At the r²SCAN+rVV10 level, AgAsS in Pnma shows a cell volume per atom of 23.0 Å3/atom.
At the DFT (r2SCAN) level, Ba6SrHf(BO3)6 in R-3, #148 shows a cell volume per atom of 14.6 Å3/atom.
According to hybrid DFT (HSE06), Zn3Al2Se6 in C2, #5 has a cell volume per atom of 24.0 Å3/atom.
At the DFT (r2SCAN) level, Tl2SeS in Fmmm shows a cell volume per atom of 28.1 Å3/atom.
According to r²SCAN+rVV10, WTe4O5F20 in P-1, #2 has a cell volume per atom of 14.9 Å3/atom.
At the DFT (r2SCAN) level, BaB4S7 in Pmn21, #31 shows a cell volume per atom of 16.8 Å3/atom.
At the DFT (r2SCAN) level, Ti5Hg3 in Cmmm shows a cell volume per atom of 18.3 Å3/atom.
At the vdW-DF-cx level, germanium monoarsenide (GeAs) in C2/m, #12 shows a cell volume per atom of 22.7 Å3/atom.
According to DFT (r2SCAN), Ag16Hg8CoSi7O32 in P1 has a cell volume per atom of 14.3 Å3/atom.
At the HSEsol level, CaSb2Te4 in R-3m shows a cell volume per atom of 31.9 Å3/atom.
According to DFT (r2SCAN), AuIr7N16 in P1, #1 has a cell volume per atom of 9.3 Å3/atom.
According to HSE06+D3, Bi3AsTe3 in R3m, #160 has a cell volume per atom of 30.4 Å3/atom.
At the DFT (r2SCAN) level, bcc lanthanum metal (NSP calculation) shows a cell volume per atom of 38.3 Å3/atom. Experimentally, La (Fm-3m) has a volume of 37.03 Å³/atom (diffraction).
According to r²SCAN+rVV10, HgSn4S8 in R-3m, #166 has a cell volume per atom of 23.9 Å3/atom.
According to DFT (r2SCAN), LuAuAl in P-62m, #189 has a cell volume per atom of 19.8 Å3/atom.
According to DFT (r2SCAN), KAuHg in C2/m, #12 has a cell volume per atom of 27.8 Å3/atom.
According to r²SCAN+rVV10, Dy4GeTe3 in Cmmm, #65 has a cell volume per atom of 27.8 Å3/atom.
According to DFT (PBEsol), Ca2CrNbO6 in P21/c, #14 has a cell volume per atom of 11.2 Å3/atom.
At the r²SCAN+rVV10 level, Ca3Pd2Al9 in Immm, #71 shows a cell volume per atom of 19.1 Å3/atom.
According to r²SCAN+U, Sr2FeUO6 in P21/c has a cell volume per atom of 14.1 Å3/atom.
At the DFT (r2SCAN) level, CaFe2I8 in C2/m, #12 shows a cell volume per atom of 44.3 Å3/atom.
At the DFT (r2SCAN) level, Na7Sr8Mn8AgH48 in Cm, #8 shows a cell volume per atom of 11.2 Å3/atom.
According to r²SCANh, Ba2PO3N in Pnma, #62 has a cell volume per atom of 16.0 Å3/atom.
According to DFT (r2SCAN), half-Heusler TiRhSb has a cell volume per atom of 19.0 Å3/atom.
At the r²SCAN+rVV10 level, Sr3Ga2O6 in P21 shows a cell volume per atom of 15.9 Å3/atom.
At the DFT (r2SCAN) level, Y7Zr8TiN16 in P-1, #2 shows a cell volume per atom of 12.9 Å3/atom.
According to DFT (r2SCAN), Hf15Bi in P-6m2 (no spin) has a cell volume per atom of 22.4 Å3/atom.
According to HSE06+D3, ordered CdTe0.8Se0.2 in P3m1, #156 has a cell volume per atom of 32.3 Å3/atom.
According to DFT (r2SCAN), YCu4Si3 in P4/mmm, #123 has a cell volume per atom of 14.9 Å3/atom.
At the DFT (r2SCAN) level, Hf6N5 in C2/m, #12 shows a cell volume per atom of 12.6 Å3/atom.
At the DFT (r2SCAN) level, Y4Sb2O in I4/mmm, #139 shows a cell volume per atom of 24.4 Å3/atom.
At the DFT (r2SCAN) level, Y3BiO6 in R-3, #148 shows a cell volume per atom of 15.6 Å3/atom.